First-principles data

We ran DFT-PBEsol on BaCd in Pm-3m (remark: without LO-TO splitting) and found that its highest optical phonon frequency at Γ is 90 cm-1.
When Li₃Al₂ in R-3m is calculated with PET-OMAD-S (machine-learned potential) (remark: without LO-TO splitting), the highest optical phonon frequency at Γ is 381 cm-1.
We ran PET-MAD-S 1.6 (machine-learned potential) on nickel monoboride in Cmcm (remark: without LO-TO splitting) and found that its highest optical phonon frequency at Γ is 732 cm-1.
When Al₂PSb in P-4m2 is calculated with PET-OMAD-S (machine-learned potential) (remark: without LO-TO splitting), the highest optical phonon frequency at Γ is 385 cm-1.
We ran DFT (LDA) on wurtzite boron phosphide in P6₃mc (at 6 GPa) (remark: without LO-TO splitting) and found that its highest optical phonon frequency at Γ is 845 cm-1. Experimentally, BP (zinc blende, F-43m) at ambient pressure has a highest zone-centre phonon of 794 cm⁻¹ (300 K, Raman scattering).
When L12 LuPt₃ is calculated with DFT-PBEsol (remark: without LO-TO splitting), the highest optical phonon frequency at Γ is 171 cm-1.
We ran DFT-PBEsol on CuAl5 in P4/mmm (remark: without LO-TO splitting) and found that its highest optical phonon frequency at Γ is 313 cm-1.
When HfNiGe in F-43m is calculated with SCAN (remark: without LO-TO splitting), the highest optical phonon frequency at Γ is 253 cm-1.
When fluorite cadmium fluoride is calculated with DFT-PBEsol (remark: without LO-TO splitting), the highest optical phonon frequency at Γ is 301 cm-1. In the lab, CdF2 (Fm-3m) shows a highest zone-centre phonon of 315 cm⁻¹ (300 K, Raman scattering).
When hexagonal Li3P in P63/mmc (+2% biaxial strain in the (0001) plane, other dimensions held) is calculated with PBEsol+D3 (remark: without LO-TO splitting), the highest optical phonon frequency at Γ is 506 cm-1.
We ran DFT-PBEsol on chalcopyrite CuInS2 in I-42d (remark: without LO-TO splitting) and found that its highest optical phonon frequency at Γ is 319 cm-1. Experimentally, it has a highest zone-centre phonon of 328 cm⁻¹ (infrared spectroscopy).
We ran DFT (r2SCAN) on TaWTi₂ in F-43m (on the lattice of TaWMo2) (remark: doubtful; without LO-TO splitting) and found that its highest optical phonon frequency at Γ is 269 cm-1.
When AgInTe2 in I-42d is calculated with PET-OMAD-S (machine-learned potential) (remark: without LO-TO splitting), the highest optical phonon frequency at Γ is 166 cm-1. When it is measured, the highest zone-centre phonon is 168 cm⁻¹ (far-infrared reflectivity).
We ran DFT-PBEsol on KO₃Br in R3m (+1.2% biaxial strain in the (0001) plane) (remark: without LO-TO splitting) and found that its highest optical phonon frequency at Γ is 769 cm-1.
We ran DFT-PBEsol on B₂AsSb in P-4m2 (+3.6% biaxial strain in the (001) plane) (remark: without LO-TO splitting) and found that its highest optical phonon frequency at Γ is 630 cm-1.
When SrCd₂As₂ in P-3m1 is calculated with DFT-PBEsol (remark: without LO-TO splitting), the highest optical phonon frequency at Γ is 169 cm-1.